Computed values

r2SCAN+rVV10 gives a (120)-oriented surface of CuGaTe2 (copper gallium telluride) (space group Pna21) a surface energy γ of 0.47 J/m2.
r2SCAN gives a He interstitial (He_i) in Na3VO4 (trisodium vanadate) (space group Pnma) a difference in total cell magnetic moment (with minus without one interstitial He atom) of 0.00 Bohr magnetons.
r2SCAN predicts that Hf4Pt4InSn3 (space group P-43m) has a ΔHf of -1.02 eV per atom.
r2SCAN with the RPA's correction predicts that a neutral N vacancy in RbB4CN3 (space group Cmcm) has a RPA-corrected E_f(V_N) of 7.18 eV.
Experiment gives Bi12GeO20 (I23) a density of 9.22 g/cm³. r2SCAN predicts that sillenite-type Bi12GeO20 has a ρ_calc of 9.10 g/cc, a ΔE vs. competing phases of -19 meV atom⁻¹ and a cohesion energy of 4.03 eV per atom.
evGW0 gives Hg4Zn3BeSe8 (space group P-4) a theoretical bandgap energy of 1.42 eV.
r2SCAN+rVV10 gives Ca3VAs3 (space group Pnma) a maximum local magnetic moment of 1.85 Bohr magnetons, a saturation magnetization of 0.14 T, a magnitude of the spin polarization at the Fermi level of 100 % and an energy advantage of parallel spin alignment over the best alternative arrangement of 21 meV per magnetic atom.
In experiments on Ni (Fm-3m), the volume is 10.94 Å³/atom (diffraction). r2SCAN predicts that Ni (nickel) (space group Pm-3n) has a volume of 10.8 A^3/atom.